Calculations on α-lithium metaaluminate with PBEsol (remark: without LO-TO splitting) yield a highest optical phonon frequency at Γ of 714 cm⁻¹.
With GLLB-SC, we obtain for AuCu₂I₃ [P3m1] (-2.4% strain applied along the [11-20] axis) a conduction-band effective mass of 0.14 m_0.
With MACE-MPA-0 (machine-learned potential), we obtain for MgCuO₂ [Cm] a lowest optical phonon frequency at Γ (imaginary shown as negative) of 80.79 cm⁻¹.
With r2SCAN, we obtain for AlGaP₂ [P-4m2] a ΔHf of -0.63 eV/atom.
With MACE-MPA-0 (machine-learned potential), we obtain for As₂Sn₂O₇ [Fd-3m] a K0 of 153 GPa.
Calculations on PdPt₃Si₄ [Amm2] (+1% strain applied along the [010] axis) with PBE (remark: doubtful) yield a density of states within about 0.2 eV of the Fermi energy of 0.142 states/eV per atom.
Calculations on RuCoNiSi₆ [P3m1] with PW91 yield a density of states within about 0.2 eV of the Fermi energy of 0.363 states/eV per atom.
With PET-OMat-S (machine-learned potential), we obtain for CSi3 [Fmm2] a cell volume per atom of 15.6 A^3/atom.
Calculations on Mg₂ZrGeO₆ [Pmm2] with PBE0 yield a calculated smallest valence-to-conduction band gap at the same k-point of 5.054 eV.
Calculations on La₃ScO₆ [P3m1] with PBE0 yield a calculated smallest valence-to-conduction band gap at the same k-point of 5.864 eV.
Calculations on PaOBr₃ (protactinium(V) oxybromide) [C2/m] (sheared by +2.4% between the [100] and [010] axes) with rVV10 (remark: without LO-TO splitting) yield a highest optical phonon frequency at Γ of 554 cm⁻¹.
With MACE-MPA-0 (machine-learned potential), we obtain for AlBAs₂ [R3m] (at the lattice parameters of AlBP₂) (remark: without LO-TO splitting) a highest optical phonon frequency at Γ of 542 cm⁻¹.
With PBEsol, we obtain for CuSe (copper monoselenide) [P4₂/mmc] a density of states within about 0.2 eV of the Fermi energy of 0.335 states/eV per atom and an average Fermi velocity of 7.717 10⁵ m/s.
With LDA, we obtain for CaFCl [P4/nmm] (ε_biax = -0.75% in the (001) plane) a total energy per atom referenced to zero strain of 0.594 meV atom⁻¹ and an average in-plane normal stress (+ tensile, − compressive) of -0.783 GPa.
With SevenNet-l3i5 (machine-learned potential), we obtain for FeNiB₂ [Imma] (ε_biax = +4.5% in the (001) plane) a cell volume per atom of 8.5 A^3/atom.
Calculations on PbFCl-type BaFI (-2.25% [110] uniaxial strain, lateral dimensions fixed) with PBE yield a lowest optical phonon frequency at Γ (imaginary shown as negative) of 57.70 cm⁻¹, an average ε∞ of 3.666 and an isotropically averaged refractive index n(λ → ∞) of 1.915.
Calculations on HfZr₃O₈ [P4/mmm] (at 2.5 gigapascals) with PBEsol yield a volume strain εV of -0.936 %.
With LDA, we obtain for GeScInTe4 [I-4m2] a cell volume per atom of 28.7 A^3/atom.
With LDA (VWN), we obtain for PtNiSi2 [P4mm] a density of states within about 0.2 eV of the Fermi energy of 0.246 states/eV per atom and an average Fermi velocity of 5.796 10⁵ m/s.
Calculations on PbMg3Se2Te2 [Pm] with HSE06@PBE yield a calculated smallest valence-to-conduction band gap at the same k-point of 2.353 eV.
Calculations on BaSrTiPbO₆ [Pmm2] (ε_biax = +0.8% in the (001) plane) with r2SCAN yield a total energy per atom referenced to zero strain of 1.525 meV atom⁻¹ and an average in-plane normal stress (+ tensile, − compressive) of 2.154 GPa.
With PBE, we obtain for YHF₂ [P4/mmm] (remark: without LO-TO splitting) a highest optical phonon frequency at Γ of 1315 cm⁻¹.
Calculations on NbWS2Te2 [P3m1] (+1% uniaxial strain along [1-100], other dimensions held) with PBE+D3(BJ) yield a density of states within about 0.2 eV of the Fermi energy of 0.638 states/eV per atom, a total energy per atom referenced to zero strain of 0.994 meV atom⁻¹ and a longitudinal stress in uniaxial tension (+) or compression (−) of 1.503 GPa.
In experiments on unstrained NiFe (P4/mmm), the volume is 11.49 Å³/atom (diffraction). Calculations on L10 NiFe (ε_biax = +1% in the (001) plane) with PBE yield a cell volume per atom of 11.4 A^3/atom.